First-principles data

VIr (space group Cmcm) | vdW-DF-C09 | formation energy -0.55 eV per atom
Sc3Hf2AlRh6 (space group Immm), -1.2% biaxial strain in the (010) plane | r2SCAN meta-GGA | density of electronic states g(E) within roughly 0.4 eV on either side of the Fermi level 0.573 states/eV per atom | strain energy 1.422 meV/atom | mean in-plane normal stress in the tension-positive convention -0.556 GPa
Mg2YCo2 (space group I4/mmm) | r2SCAN meta-GGA | formation energy 0.11 eV per atom
ordered Ba0.25Sr0.25Ca0.5AuAg (space group C2/m) | DFT (PBEsol) | density of electronic states g(E) within roughly 0.4 eV on either side of the Fermi level 0.352 states/eV per atom | ω_max(Γ) of the simulation cell 185.8 cm^-1 | energy relative to the composition-weighted average of BaCaAu2Ag2 and SrCaAu2Ag2 in their P-3m1 forms 2.298 meV/atom
SrHg2 (space group Cmmm) | r2SCAN-L (remark: doubtful: the cell's symmetry or starting geometry may have kept it from a lower structure) | atomic volume 29.4 Å^3/atom; vs observed: SrHg2 (P6/mmm): volume = 27.13 Å³/atom (diffraction)
Rb2TeBr3Cl3 (space group Cm) | BLYP | atomic volume 39.5 Å^3/atom
copper selenophosphate (space group P-43m), -0.5% biaxial strain in the (001) plane | r2SCAN meta-GGA | density 5.461 g/cm3 | ⟨d_NN⟩ 2.344 Å | minimum first-shell coordination distance d_min of Cu 2.381 Å | maximum first-shell Cu–neighbour separation r_max 2.384 Å | strain perpendicular to the (001) plane 0.638 %
Cs3KGaI5 (space group P1) | HSE06 hybrid DFT (remark: doubtful: it includes the strain energy of another functional's geometry) | energy relative to the composition-weighted average of K4GaI5 and Cs4GaI5 in their I4 forms 7.099 meV/atom